Simulation summary

Calculations on NiSe (#225) (under 3 GPa) with SevenNet-0 (machine-learned potential) yield a K_0 of 112 GPa.
Calculations on ordered ZnTe0.25Se0.75 (#215) with PET-OMat-S (machine-learned potential) yield a K_0 of 51 GPa.
Calculations on Mn6Cu2CO (P4/mmm) with MACE-MPA-0 (machine-learned potential) yield a K_0 of 82 GPa.
With r²SCAN, we obtain for In2GaAlSe6 (#187) a K_0 of 66 GPa.
Calculations on LuMg3 (Pm-3m) with PBE yield a K_0 of 41 GPa.
In experiments on RuO2 (P42/mnm), the bulk modulus is 270 GPa. With GFN1-xTB (tight binding), we obtain for RuO2 (#136) a K_0 of 172 GPa.
With LDA, we obtain for ordered GeS0.5Se0.5 (#166) a K_0 of 73 GPa.
With PBEsol, we obtain for ordered Hg0.5Zn0.5S (#156) a K_0 of 66 GPa.
In the lab, InAs (F-43m) shows a bulk modulus of 57.9 GPa (from measured elastic constants). With PBEsol, we obtain for wurtzite InAs (P63mc) a K_0 of 56 GPa.
With SevenNet-0 (machine-learned potential), we obtain for LuTaO4 (#65) a K_0 of 177 GPa.
With SevenNet-l3i5 (machine-learned potential), we obtain for ordered Sn0.5Ge0.5C7 (#115) a K_0 of 248 GPa.
With SevenNet-l3i5 (machine-learned potential), we obtain for Cu2S (Cmcm) a K_0 of 41 GPa.